DFT results

| compound | space group | system | method | remark | calculated VBM–CBM gap [eV] | experiment |
|---|---|---|---|---|---|---|
| ScAuO<sub>2</sub> (scandium gold oxide) | P6<sub>3</sub>/mmc, #194 | (0001)-plane biaxial strain: +0.5% | AM05 | - | 1.94 | - |
| Ta5Ru | Cmmm | +4.5% uniaxial strain along [100] | HISS | - | 0.00 | - |
| LaTaO4 | Cmc21 | +2% uniaxial strain along [010], other dimensions held | HSE06 | - | 4.99 | - |
| Ag<sub>6</sub>AsPS<sub>8</sub> | Pm, #6 | - | r2SCAN | - | 1.03 | - |
| BaScMg | Imma | - | HSE12s | - | 0.00 | - |
| ZnV<sub>2</sub>O<sub>6</sub> (zinc vanadium oxide) | C2, #5 | - | B3LYP | doubtful: a label or description may not fit the structure that was computed | 4.38 | ZnV2O6 (C2/m): band gap = 2.09 eV (powder, diffuse reflectance) |
| Be2Zn2Se3S | Cm | - | DD-RSH-CAM | - | 4.01 | - |
| Rb<sub>3</sub>RhH<sub>6</sub> (rubidium rhodium hydride) | Fm-3m, #225 | uniaxial [110] strain of -0.8% | HISS+SOC | - | 5.17 | - |
| Zn8SSe7 | P3m1 | - | HSE06 | - | 2.50 | - |
| RbZnP (rubidium zinc phosphide) | P4/nmm, #129 | - | HSE06 | - | 0.83 | - |
| ordered CdSe<sub>0.125</sub>Te<sub>0.875</sub> | P-4m2, #115 | - | HSE12 | - | 1.72 | - |
| SrPtSeO<sub>6</sub> | P312, #149 | in the SrPtWO<sub>6</sub> lattice | HSE06 | - | 3.48 | - |
| La<sub>2</sub>HfZrO<sub>7</sub> (lanthanum hafnium zirconium oxide) | Cm, #8 | P = 10 GPa | LDA | - | 2.97 | - |
| intermetallic Ti<sub>3</sub>Sn | Pm-3m, #221 | - | HISS | - | 0.00 | - |
| beta-cristobalite SiO<sub>2</sub> | I-42d, #122 | +2% axial strain along [110] at fixed cross-section | LDA | - | 5.65 | unstrained SiO2 (phase not stated): band gap = 9.0 eV (300 K) |
| intermetallic Ti<sub>2</sub>NbMg | P4/mmm, #123 | in the Ti<sub>2</sub>NbIn lattice | HSE06 | - | 0.00 | - |